Simulation summary

CdIn in #187 | rev-vdW-DF2 | volume 25 Å³/atom
rutile GeO₂ in #136, -1% uniaxial strain along [001] | DFT-PBEsol (remark: without LO-TO splitting) | highest zone-center phonon frequency 820 cm-1; vs measured: unstrained GeO2 (rutile, P42/mnm): highest zone-centre phonon 870 cm⁻¹ (single crystal, B2g, Raman)
Pt₃Ag in #65, -1.5% uniaxial strain along [001], other dimensions held | PET-OMat-S (machine-learned potential) | energy relative to the unstrained cell 3.971 meV/atom | uniaxial stress, positive in tension -5.504 GPa
Mg₆WTeO₁₂ in #148 | PET-OMAD-S (machine-learned potential) | volume 11 Å³/atom
In₂TeP in #74, at 2 GPa | DFT (LDA) | volume 24 Å³/atom
Cs₂KMn₂O₄ in #63 | PBE+U | formation energy -1.7 eV/atom
CuIn2PS2 in I-4m2, at 1.5 GPa | DFT-PBEsol | calculated band gap 0.0 eV
W₂GeSiO₈ in #44 | DFT-PBE | calculated band gap 0.0 eV
NaYF₄ in #166, at 2.5 GPa | PBE0@PBE | calculated smallest direct gap 10.19 eV
AlBAs₂ in #160, +1.5% uniaxial strain along [0001] | PBE0@PBE | calculated smallest direct gap 2.077 eV
InGaAl₂P₄ in #8, -4.5% biaxial strain in the (001) plane | PET-OMat-S (machine-learned potential) | volume 21 Å³/atom
cubic K₂SiF₆, +1% biaxial strain in the (001) plane | B3LYP | calculated band gap 9.5 eV; vs measured: unstrained K2SiF6 (Fm-3m): optical gap 9.6 eV (powder, 7.3 K, exciton peak in synchrotron VUV luminescence excitation spectrum)